DFT results

When Cu3SbSe4 [R3m] (at 1.5 GPa) is calculated with PET-MAD-S 1.6 (machine-learned potential), the V/N is 22.1 Å³ per atom. In experiments on Cu3SbSe4 (I-42m) at ambient pressure, the volume is 22.59 Å³/atom (diffraction).
We ran r²SCAN on CaPd2As2 [I4/mmm] and found that its V/N is 19.0 Å³ per atom.
When ZrTi3O8 [C2/m] (at 6 GPa) is calculated with GGA-PBE, the V/N is 10.9 Å³ per atom.
We ran PET-OMAD-S (machine-learned potential) on Ba2ZrTiO6 [P4mm] (-1% biaxial strain in the (001) plane) and found that its V/N is 13.6 Å³ per atom.
We ran r²SCAN on GeSi3 [Cmcm] (+3% uniaxial strain along [001]) and found that its V/N is 21.1 Å³ per atom.
We ran GGA-PBE on Cr2WMoN4 [P3m1] and found that its V/N is 9.2 Å³ per atom.
We ran GGA-PBEsol on Nb2RuAg [P4/mmm] and found that its V/N is 16.3 Å³ per atom.
When CsCuH2O2 [C2] is calculated with MACE-MPA-0+D3(BJ) (machine-learned potential), the V/N is 18.2 Å³ per atom.
We ran rigid-ion Morse (force field) on Sn2GeSiO8 [Imm2] (-1.2% biaxial strain in the (001) plane) and found that its V/N is 10.3 Å³ per atom.
When Ba2CuTe3 [P-6] is calculated with GGA-PBEsol, the V/N is 46.6 Å³ per atom.
When wurtzite AlP is calculated with vdW-DF-C09, the V/N is 20.9 Å³ per atom.
When KLi2CrO3 [Pnma] is calculated with PBE+U, the V/N is 12.7 Å³ per atom.
When AlGaSb2 [P-4m2] is calculated with GGA-PBE, the V/N is 30.1 Å³ per atom.
When AgCu [P4/mmm] (+1.5% uniaxial strain along [001]) is calculated with EAM (force field), the V/N is 14.7 Å³ per atom.
We ran DFT-LDA on In2O [Pn-3m] and found that its V/N is 21.1 Å³ per atom.
We ran GGA-PBE on zinc-blende SiGe [F-43m] (-0.8% biaxial strain in the (110) plane) and found that its V/N is 21.7 Å³ per atom.
We ran GGA-PBE on PdTeSe [C2/m] (+0.75% uniaxial strain along [010]) and found that its V/N is 22.8 Å³ per atom.
We ran MACE-MPA-0 (machine-learned potential) on PtSn4 [Ccce] (+1% biaxial strain in the (001) plane) and found that its V/N is 24.8 Å³ per atom. In experiments on unstrained PtSn4 (Ccce), the volume is 23.39 Å³/atom (diffraction).
When Cd3In [Immm] (+0.8% uniaxial strain along [100]) is calculated with GGA-PBEsol, the V/N is 22.6 Å³ per atom.
We ran DFT-LDA on AlGa3As4 [Cm] and found that its V/N is 22.2 Å³ per atom.
We ran PET-OMat-S (machine-learned potential) on Pt3NiAl4 [R3] and found that its V/N is 14.3 Å³ per atom.
When full-Heusler LiPd2Ge is calculated with GGA-PBE, the V/N is 14.1 Å³ per atom.
When Sc2GeHfO7 [Cm] (+2% biaxial strain in the (001) plane) is calculated with PET-MAD-S 1.6 (machine-learned potential), the V/N is 13.8 Å³ per atom.
We ran r²SCAN on NbO2 [I41/amd] (-0.5% biaxial strain in the (110) plane) and found that its V/N is 11.7 Å³ per atom. Experimentally, unstrained NbO2 (I41/a) has a volume of 11.59 Å³/atom (diffraction).